Sr$_{3}$Cr$_{2}$O$_{8}$ (space group R-3m, No. 166), -0.75% [0001] uniaxial strain; r2SCAN; total magnetic moment per atom 0.15 μB per atom; vs observed: unstrained Sr3Cr2O8 (monoclinic, orbitally ordered, C2/c): saturation moment per atom 0.1515 μB (single crystal, in a saturating field, 1.5 K, pulsed high-field magnetisation)
BaCrS$_{2}$ (space group P4/nmm, No. 129), -1.5% equibiaxial strain in (001); TM; total magnetic moment per atom 0.99 μB per atom
Mo$_{3}$Co$_{3}$Cu (space group R3m, No. 160), at 12 GPa; N12; total magnetic moment per atom 0.21 μB per atom
Fe$_{3}$Ir$_{4}$ (space group I4/mmm, No. 139); PBEsol (remark: doubtful); total magnetic moment per atom 0.93 μB per atom
Fe5Pt2PdNi2 (space group P4/mmm), +2.4% biaxial strain in the (100) plane; PBEsol; total magnetic moment per atom 1.62 μB per atom
Fe$_{5}$Co$_{2}$Ni (space group I4/mmm, No. 139), +2% equibiaxial strain in (001); r2SCAN; total magnetic moment per atom 2.37 μB per atom
Bi$_{2}$VAlO$_{6}$ (space group P4/mmm, No. 123); PBEsol; total magnetic moment per atom 0.17 μB per atom
Ba$_{2}$FePtN (space group P4/mmm, No. 123), at 4 GPa; LDA; total magnetic moment per atom 0.00 μB per atom
FeTe (space group Fm-3m, No. 225), at the lattice parameters of GaTe; TASK; total magnetic moment per atom 2.00 μB per atom
Ti4IrCo (space group P4/mmm), +2.4% shear strain between [100] and [001]; PBEsol (remark: doubtful); total magnetic moment per atom 0.03 μB per atom
Hf2Co6B (space group Fm-3m); LDA; total magnetic moment per atom 0.00 μB per atom
V$_{3}$Se$_{4}$ (space group P-1, No. 2), +1.5% [001] uniaxial strain; LDA; total magnetic moment per atom 0.00 μB per atom
Hf$_{2}$FeSi (space group Cmcm, No. 63); PBEsol; total magnetic moment per atom 0.09 μB per atom
AgHoO2 (space group R-3m), on the lattice of NaHoO2; PBEsol; total magnetic moment per atom 1.00 μB per atom
MnCoGa (space group I4mm, No. 107); rMS-RPBEl; total magnetic moment per atom 1.67 μB per atom
SrFe$_{2}$ZrO$_{6}$ (space group P4/mmm, No. 123); WC; total magnetic moment per atom 0.46 μB per atom
SrMnWO$_{6}$ (space group P312, No. 149); vdW-DF-C09; total magnetic moment per atom 0.33 μB per atom
SrCo$_{6}$As$_{2}$ (space group P4/mmm, No. 123); PBEsol; total magnetic moment per atom 0.81 μB per atom
DyAgCu$_{4}$ (space group F-43m, No. 216), at the lattice parameters of UAgCu$_{4}$; r2SCAN; total magnetic moment per atom 0.82 μB per atom; vs observed: unstrained DyAgCu4 (AuBe5 type, F-43m): saturation moment per atom 1.47 μB (polycrystal, 4.2 K, extrapolated to infinite field, Faraday magnetization)
USbBi (space group P4/nmm, No. 129); HLE17; total magnetic moment per atom 1.07 μB per atom
BaTaIrO$_{6}$ (space group P312, No. 149); PBEsol; total magnetic moment per atom 0.22 μB per atom
UAu$_{2}$ (space group P6/mmm, No. 191); r2SCAN (remark: not the ground state; doubtful: it relaxed to a cell whose proportions differ from the given one's by over 8%); total magnetic moment per atom 0.81 μB per atom
MgMnMo$_{2}$O$_{8}$ (space group P2, No. 3), biaxially strained by +1% in the (010) plane, cell otherwise fixed; PBEsol; total magnetic moment per atom 0.42 μB per atom
Co$_{3}$Al$_{2}$Si (space group P4/mmm, No. 123), ferromagnetic; LDA; total magnetic moment per atom 0.13 μB per atom
ZrNi$_{8}$ (space group I4/mmm, No. 139), collinear AFM, moments changing sign from one (001) plane to the next; TASK; total magnetic moment per atom 0.00 μB per atom
Pb$_{2}$CuWO$_{6}$ (space group C2/m, No. 12); HSE06; total magnetic moment per atom 0.10 μB per atom
Ti$_{5}$MoFe$_{6}$ (space group Immm, No. 71); r2SCAN (remark: doubtful); total magnetic moment per atom 0.18 μB per atom
KErO$_{2}$ (space group R-3m, No. 166), +1.6% [0001] uniaxial strain; HSE06; total magnetic moment per atom 0.75 μB per atom
Co$_{7}$SnAl$_{4}$ (space group P-3m1, No. 164); r2SCAN; total magnetic moment per atom 0.80 μB per atom
MnFe2MgN (space group P4/mmm), -1% biaxial strain in the (001) plane; r2SCAN (remark: doubtful: it relaxed to a cell whose proportions differ from the given one's by over 8%); total magnetic moment per atom 1.63 μB per atom
HfMn$_{2}$Ni$_{9}$ (space group P4/mmm, No. 123); r2SCAN+rVV10; total magnetic moment per atom 0.94 μB per atom
MoCo3Pt4 (space group I4/mmm); r2SCAN-L; total magnetic moment per atom 0.80 μB per atom